DFT results

r²SCAN gives monoclinic Ga6P3As2Sb (#6) an a of 5.619 Å, a length of lattice vector b of 3.985 Å and a length of lattice vector c of 11.97 Å.
r²SCAN predicts that MgPb6S7 (P-1) has an a of 5.920 Å, a length of lattice vector b of 7.229 Å and a length of lattice vector c of 9.290 Å.
r²SCAN gives Sr substituting for Ca in BaCaTe4 (P4/nbm) (1 in 8) an a of 7.062 Å, a length of lattice vector c of 8.573 Å, a ⟨d⟩ from the doped site to its 8 NNs of 3.416 Å and a relative variation of the volume per atom of 0.703 %.
r²SCAN predicts that CoPdNi10 (Imm2) has an a of 2.502 Å, a length of lattice vector b of 8.182 Å and a length of lattice vector c of 12.86 Å.
r²SCAN gives lead at the aluminum position (site 4 of 5) in tetragonal La2AgAl7 (#99) (1 in 28) an a of 4.400 Å, a length of lattice vector c of 11.08 Å, a ⟨d⟩ from the doped site to its 4 NNs of 2.793 Å and a relative variation of the volume per atom of 1.555 %.
r²SCAN gives trigonal LaInAl (#157) an a of 7.738 Å and a length of lattice vector c of 4.568 Å.
r²SCAN gives nitrogen at the oxygen position (site 5 of 8) in monoclinic Hf2SnGeO8 (#6) (1 in 16) an a of 4.715 Å, a length of lattice vector b of 3.153 Å, a length of lattice vector c of 9.462 Å, a ⟨d⟩ from the doped site to its 3 NNs of 2.128 Å and a relative variation of the volume per atom of 0.846 %.
r²SCAN gives tetragonal SrScIn (#129) an a of 5.033 Å, a length of lattice vector c of 7.666 Å, a calculated density of 4.230 g cm⁻³, a mean nearest-neighbor separation of 3.117 Å and a shortest interatomic distance d_min of 2.969 Å.
GGA-PBEsol gives monoclinic Fe3Co5Ni2 (#8) an a of 15.19 Å, a length of lattice vector b of 2.452 Å, a length of lattice vector c of 5.883 Å, a calculated density of 9.086 g cm⁻³, a mean nearest-neighbor separation of 2.435 Å and a β angle of the conventional unit cell of 104.8 degrees.
HSE predicts that monoclinic CaFeOSe (#4) has an a of 3.894 Å, a length of lattice vector b of 5.940 Å and a length of lattice vector c of 6.917 Å.
r²SCAN predicts that Al4As3Sb (Amm2) has an a of 4.105 Å, a length of lattice vector b of 16.40 Å and a length of lattice vector c of 11.60 Å.
r²SCAN gives Ag3PS4 (Pmn21) an a of 7.635 Å, a length of lattice vector b of 6.910 Å and a length of lattice vector c of 6.510 Å. As measured, Ag3PS4 (Pmn21) has a = 7.647, b = 6.858, c = 6.506 Å (diffraction, on the paper's own axes).
GGA-PBEsol gives hexagonal FeCo9 (#187) an a of 2.454 Å and a length of lattice vector c of 19.99 Å.
r²SCAN gives arsenic at the oxygen position (3-fold site) in monoclinic YSeO3F (#11) (8.33% As) an a of 4.369 Å, a length of lattice vector b of 7.048 Å, a length of lattice vector c of 6.562 Å, a mean separation between the doped site and its nearest neighbour (NN) of 2.371 Å and a relative variation of the volume per atom of 0.445 %.
r²SCAN predicts that silver at the iridium position (site 1 of 3) in orthorhombic La2Ir4RhGe3 (#21) (1 in 12) has an a of 6.007 Å, a length of lattice vector b of 6.032 Å, a length of lattice vector c of 10.42 Å, a ⟨d⟩ from the doped site to its 4 NNs of 2.618 Å and a relative variation of the volume per atom of 1.012 %.
r²SCAN predicts that Ta3Ni (Pm-3n) has an a of 5.065 Å, a calculated density of 15.37 g cm⁻³, a mean nearest-neighbor separation of 2.607 Å and an average distance d_avg from Ta to the 14 nearest atoms of 2.943 Å.